{"compound": "InLu₃O₆", "space_group": "No. 148", "method": "r²SCAN", "magnetic moment per atom [μB/atom]": 0.00}
{"compound": "SnHgNa₂Se₄", "space_group": "No. 82", "method": "HSE", "ΔE_f [eV atom⁻¹]": -0.74}
{"compound": "Cu2SiTe3", "space_group": "Cc", "method": "r²SCAN", "ΔE_f [eV atom⁻¹]": -0.11}
{"compound": "Fe₂Sr₃O₅Cl₂", "space_group": "No. 139", "method": "r2SCAN+rVV10", "theoretical direct band gap [eV]": 1.84, "measured": "optical gap 2.2 eV (from a Tauc plot that assumes a direct gap, at room temperature, by spectroscopic ellipsometry, on a single crystal)"}